[rSCAN] TiRuO4 (P21/c): computed band gap = 0.00 eV
[r2SCAN+rVV10] rocksalt LaN, under uniaxial strain of -1.2% in the [001] direction: volume = 18.4 Å³/atom; vs expt.: unstrained LaN (Fm-3m): volume = 18.62 Å³/atom (diffraction)
[r²SCAN] SnGeBi4Te8, sheet, in-plane εxx = εyy = +2.4%: mean electron mass = 0.11 m_e
[HSE06@PBE] AlPSe4 (I222): computed smallest direct gap = 2.216 eV
[CHGNet 0.3.0 (machine-learned potential)] Si3Ge5 (P-43m), biaxially strained by +1% in the (001) plane (remark: without LO-TO splitting): top optical phonon = 234 cm-1
[GGA-PBE] GaSn (P63/mmc) (remark: without LO-TO splitting): top optical phonon = 138 cm-1
[GGA-PBEsol] Ga4As3P (Cm), -3% biaxial strain parallel to (001), zero out-of-plane strain: mean distance to the nearest neighbour = 2.357 Å, shortest distance from Ga to its first shell of neighbours = 2.330 Å, longest distance from Ga to its first shell of neighbours = 2.408 Å
[GGA-PBE] R8 Si (R-3), P = 7.5 GPa: lowest optical phonon at the zone centre (negative if imaginary) = 109.4 cm⁻¹
[GGA-PBE] Pb2SnZrO6 (P4/mmm), P = 12 GPa: computed smallest direct gap = 2.388 eV
[r²SCAN] FePd (R-3m), FM state (remark: doubtful: it includes the strain energy of another functional's geometry): energy of formation = -0.02 eV/atom
[GGA-PBE] TiSn3S7Se, sheet: mean in-plane Young's modulus of the sheet = 57.33 N/m
[GGA-PBEsol] GaAlB2N4 (R3m): volume = 8.4 Å³/atom